Computed values

H4CoO2Cl2 (Immm, orthorhombic) / DFT-r2SCAN / maximum local spin moment: 2.523 μ_B [experimental value: H4CoO2Cl2 (C2/m): ordered moment 3.3 μB (for Co, roughly, in a ferrimagnetic phase that a magnetic field induces, by neutron diffraction, on a single crystal)]
CsKMnF6 (F-43m) / PBE+U / maximum local spin moment: 2.931 μ_B
MgCo2O3 (P3m1, trigonal) / DFT-HSE06 / maximum local spin moment: 2.661 μ_B
VSnAs2Cl2 (P2/m), at 0.5 GPa / DFT-HSE06 / maximum local spin moment: 1.438 μ_B
Gd4NiGa (F-43m, cubic) / PBE+U / maximum local spin moment: 7.070 μ_B
K2AgFeF6 (Fm-3m), -2% uniaxial strain along [111] / DFT-PBE (remark: not the ground state) / maximum local spin moment: 4.093 μ_B / E_strain: 0.859 meV/atom / uniaxial stress (tension positive): -0.542 GPa
Li2MnSbO4 (Pmn21) / DFT-r2SCAN / maximum local spin moment: 4.370 μ_B
NaFeO2 (C2/m, monoclinic), -1.5% isotropic strain within the (001) plane / LAK / maximum local spin moment: 4.122 μ_B [experimental value: unstrained NaFeO2 (β, Pna21): ordered moment 4.2 μB (for Fe, 290 K)]